Calculated properties

[PBEsol] Au2SiSb5Se6 (Cm), far pair: length of lattice vector a = 22.21 Å, unit-cell parameter b = 7.814 Å, lattice parameter c = 8.095 Å, d_min(Si–Si) = 5.108 Å
[r2SCAN] strontium iridium germanide (SrIr2Ge2) (I4/mmm): length of lattice vector a = 4.200 Å, lattice parameter c = 10.80 Å
[r2SCAN] Ni2In-type MnCoGe: length of lattice vector a = 4.067 Å, lattice parameter c = 5.334 Å [measured: a = 4.087, c = 5.316 Å (hexagonal Ni2In-type, X-ray diffraction)]
[PBEsol] rubidium oxide (Rb2O) (R-3m): length of lattice vector a = 4.171 Å, lattice parameter c = 37.74 Å, mass per unit volume = 3.275 g/cm^3, average nearest-neighbour interatomic distance = 2.727 Å, minimum atomic pair distance r_min = 2.723 Å [measured: Rb2O (cubic, Fm-3m): density = 4 g/cm³ (298 K)]
[PBEsol] NbWSi3C5 (P3m1), vanadium incorporated on the Nb sublattice, 1 in 4: length of lattice vector a = 3.124 Å, lattice parameter c = 13.44 Å, average of the 4 shortest interatomic distances from the doping site = 1.967 Å, change in cell volume per atom = -1.083 %
[HSE06] InGa3Se3S, 2D sheet: length of lattice vector a = 3.791 Å, unit-cell parameter b = 6.575 Å, geometric thickness (center to center of the outermost atoms) = 5.070 Å
[r2SCAN] ScTiIr (P31m), Hf substituting for Ti, 1 in 9: length of lattice vector a = 6.590 Å, lattice parameter c = 4.386 Å, average of the 2 shortest interatomic distances from the doping site = 2.614 Å, change in cell volume per atom = 1.202 %
[r2SCAN] Sr-Pd-Ga compound SrPdGa2 (R-3m): length of lattice vector a = 4.328 Å, lattice parameter c = 16.71 Å, mass per unit volume = 6.129 g/cm^3, average nearest-neighbour interatomic distance = 2.757 Å, minimum atomic pair distance r_min = 2.570 Å
[PBEsol] Sr-La compound SrLa4 (I4/mmm), Eu_Sr, 1 in 5: length of lattice vector a = 3.674 Å, lattice parameter c = 26.82 Å, average of the 12 shortest interatomic distances from the doping site = 3.821 Å, change in cell volume per atom = -1.175 %
[r2SCAN] Ti-Nb-V compound TiNbV (P4/nmm): length of lattice vector a = 3.200 Å, lattice parameter c = 9.484 Å, mass per unit volume = 6.556 g/cm^3, average nearest-neighbour interatomic distance = 2.694 Å, minimum atomic pair distance r_min = 2.516 Å
[r2SCAN] Cd2Zn2S3Se (Fmm2), As_S (site 2 of 2), 1 in 12: length of lattice vector a = 7.878 Å, unit-cell parameter b = 8.101 Å, lattice parameter c = 11.67 Å, average of the 4 shortest interatomic distances from the doping site = 2.521 Å, change in cell volume per atom = 0.707 %
[r2SCAN] HgZn3SSe3 (P1), Cl_Se (next to 4 Zn), 1 in 12: length of lattice vector a = 4.024 Å, unit-cell parameter b = 7.055 Å, lattice parameter c = 7.143 Å, change in cell volume per atom = 2.083 %
[r2SCAN] ε-Co3N, Ge_Co, 1 in 18 (remark: doubtful): length of lattice vector a = 4.656 Å, lattice parameter c = 4.196 Å, average of the 2 shortest interatomic distances from the doping site = 2.275 Å, change in cell volume per atom = 4.043 %
[r²SCAN+D3(BJ)] Sn4S6SeTe (P3m1), Al_Sn (site 4 of 4), 1 in 16: length of lattice vector a = 3.712 Å, lattice parameter c = 24.02 Å, average of the 6 shortest interatomic distances from the doping site = 2.485 Å, change in cell volume per atom = -2.243 %
[r2SCAN] magnesium manganese tin oxide (MgMn2SnO6) (R3), N_O (site 1 of 2), 1 in 24: length of lattice vector a = 5.138 Å, lattice parameter c = 13.94 Å, average of the 4 shortest interatomic distances from the doping site = 2.028 Å, change in cell volume per atom = -0.698 %
[r²SCAN+rVV10] Ti2WMoTe8 (Pmm2): length of lattice vector a = 3.614 Å, unit-cell parameter b = 13.81 Å, lattice parameter c = 6.360 Å
[r2SCAN] InAl3BAs5 (R3m): length of lattice vector a = 3.961 Å, lattice parameter c = 49.00 Å, mass per unit volume = 4.349 g/cm^3, average nearest-neighbour interatomic distance = 2.368 Å, minimum atomic pair distance r_min = 2.076 Å
[rVV10] indium bismuth selenide (In2Bi2Se5) (P-3m1), Ga_In, 1 in 14: length of lattice vector a = 4.231 Å, lattice parameter c = 16.58 Å, change in cell volume per atom = 0.276 %
[r2SCAN] gallium aluminum nitride (Ga2Al5N7) (Imm2), O_N (site 2 of 4), 7.14% O: length of lattice vector a = 3.127 Å, unit-cell parameter b = 21.83 Å, lattice parameter c = 4.399 Å, average of the 4 shortest interatomic distances from the doping site = 1.992 Å, change in cell volume per atom = 0.277 %
[r2SCAN] TiSi4C5 (Cm): length of lattice vector a = 10.40 Å, unit-cell parameter b = 3.118 Å, lattice parameter c = 7.706 Å, lattice parameter β (conventional cell) = 119.5 °
[r²SCAN+D3(BJ)] tantalum selenide (TaSe2) (Cm), Si_Se (site 1 of 2), 1 in 24: length of lattice vector a = 6.004 Å, unit-cell parameter b = 3.472 Å, lattice parameter c = 6.717 Å, average of the 3 shortest interatomic distances from the doping site = 2.505 Å, change in cell volume per atom = 0.905 %
[r2SCAN] Ti6CSb (R-3), Sn_Sb, 1 in 4: length of lattice vector a = 8.006 Å, lattice parameter c = 7.032 Å, average of the 12 shortest interatomic distances from the doping site = 2.950 Å, change in cell volume per atom = 0.172 %
[r2SCAN] Ca2Cu2Ga (C2/c): length of lattice vector a = 9.387 Å, unit-cell parameter b = 5.602 Å, lattice parameter c = 7.957 Å, mass per unit volume = 4.498 g/cm^3, average nearest-neighbour interatomic distance = 2.706 Å, lattice parameter β (conventional cell) = 102.2 °
[r2SCAN] Ti-Al compound TiAl2 (Cmmm), Pb_Al (site 3 of 3), 1 in 24: length of lattice vector a = 3.939 Å, unit-cell parameter b = 12.17 Å, lattice parameter c = 3.998 Å, average of the 12 shortest interatomic distances from the doping site = 2.904 Å, change in cell volume per atom = 1.720 %